When CdTe (F-43m) is measured, the bulk modulus is 42 GPa (zincblende).
Task: estimate the DFT (PBE) result for CdTe (cadmium(II) telluride).
Answer: bulk modulus 35 GPa

Q: What does DFT (PBEsol) give for ZnHgSeTe (space group P3m1)?
A: The bulk modulus is 51 GPa.

Q: What does DFT (PBEsol) give for Ga2AlAsSb2 (space group P3m1)?
A: The bulk modulus is 57 GPa.

Task: estimate the Stillinger-Weber (force field) result for Hg6S3Se2Te (space group P3m1).
Answer: bulk modulus 56 GPa

Task: estimate the EAM (force field) result for AgNiAl3 (space group R3m).
Answer: bulk modulus 97 GPa

Task: estimate the MACE-MPA-0 (machine-learned potential) result for HfSnSi2O8 (space group I-4m2).
Answer: bulk modulus 205 GPa

Experimentally, Te (P3121) has a bulk modulus of 23 GPa (measurement temperature between 1 and 300 K).
Task: estimate the revPBE+D3(BJ) result for Te (space group Pm-3m).
Answer: bulk modulus 62 GPa

Task: estimate the SevenNet-l3i5 (machine-learned potential) result for WMoGe2Si2 (space group Cm).
Answer: bulk modulus 203 GPa

Measurements on GaN (Fm-3m) find a bulk modulus of 208 GPa (NaCl type, bulk material, high-pressure phase, high-pressure X-ray diffraction).
Task: estimate the DFT (PBEsol) result for rock-salt gallium mononitride (space group Fm-3m).
Answer: bulk modulus 232 GPa

Q: What does EAM (force field) give for CoCuAl2 (space group R3m) (remark: doubtful: it relaxed to a cell whose proportions differ from the given one's by over 8%)?
A: The bulk modulus is 88 GPa.

Q: What does PET-OMat-S (machine-learned potential) give for Al4Te3 (space group R-3m)?
A: The bulk modulus is 44 GPa.

Measurements on Ir (Fm-3m) find a bulk modulus of 370.37 GPa (cubic, 298 K).
Task: estimate the GFN1-xTB (tight binding) result for fcc Ir (space group Fm-3m).
Answer: bulk modulus 212 GPa

Task: estimate the PET-OMat-S (machine-learned potential) result for NbSiC2 (space group Ima2).
Answer: bulk modulus 183 GPa

In experiments on InP (F-43m), the bulk modulus is 71 GPa (from measured elastic constants).
Q: What does DFT (PBE) give for InP (indium monophosphide) (space group P-6m2)?
A: The bulk modulus is 63 GPa.

Task: estimate the PET-MAD-S 1.6+D3(BJ) (machine-learned potential) result for GeSSe (space group P3m1).
Answer: bulk modulus 39 GPa

Q: What does PET-OMat-S (machine-learned potential) give for NaAgCr2F8 (space group Immm)?
A: The bulk modulus is 47 GPa.

Q: What does PET-OMAD-S (machine-learned potential) give for ZnZrH6 (space group R-3m)?
A: The bulk modulus is 97 GPa.

Q: What does DFT (PBE) give for PbSi5C6 (space group P31m)?
A: The bulk modulus is 188 GPa.

Q: What does r2SCAN meta-GGA give for Cd3In (space group Pm-3m) (on the lattice of Ag3In)?
A: The bulk modulus is 145 GPa.

Measurements on NiAl (Pm-3m) find a bulk modulus of 166 GPa.
Q: What does DFT (PBE) give for B2 nickel monoaluminide?
A: The bulk modulus is 160 GPa.

Q: What does PET-OMAD-S (machine-learned potential) give for Pb3SSeTe (space group Cm)?
A: The bulk modulus is 39 GPa.

Task: estimate the MACE-MPA-0 (machine-learned potential) result for NaCrWS4 (space group P2/m).
Answer: bulk modulus 45 GPa

Q: What does DFT (PBEsol) give for Sc3InN4 (space group R-3m)?
A: The bulk modulus is 205 GPa.

Q: What does SevenNet-0 (machine-learned potential) give for CoPt2Ni2Si4 (space group P3m1)?
A: The bulk modulus is 184 GPa.

Q: What does PET-OMAD-S (machine-learned potential) give for YInAlN3 (space group P-3m1) (P-3m1 order with 33% unlike pairs)?
A: The bulk modulus is 184 GPa.

Q: What does PET-MAD-S 1.6 (machine-learned potential) give for AlMoC (space group P31m)?
A: The bulk modulus is 201 GPa.

Task: estimate the MACE-MPA-0 (machine-learned potential) result for InGaAlSb3 (space group Cm).
Answer: bulk modulus 47 GPa

As measured, InTe (I4/mcm) has a bulk modulus of 28.7 GPa (high-pressure diffraction).
Q: What does optB88-vdW give for InTe (indium(II) telluride) (space group R3m) (on the lattice of InSe)?
A: The bulk modulus is 60 GPa.

Task: estimate the DFT (PBEsol) result for MgZnHf2O6 (space group R3).
Answer: bulk modulus 161 GPa

As measured, GeTe (R3m) has a bulk modulus of 38.7 GPa (rhombohedral, ceramic, 300 K, derived from ultrasonic sound velocities).
Task: estimate the DFT-LDA result for α-germanium(II) telluride (space group R3m).
Answer: bulk modulus 48 GPa

Task: estimate the SevenNet-0 (machine-learned potential) result for HfWN (space group P31m).
Answer: bulk modulus 260 GPa

Q: What does r2SCAN meta-GGA give for Ta4GeC3 (space group P-43m)?
A: The bulk modulus is 182 GPa.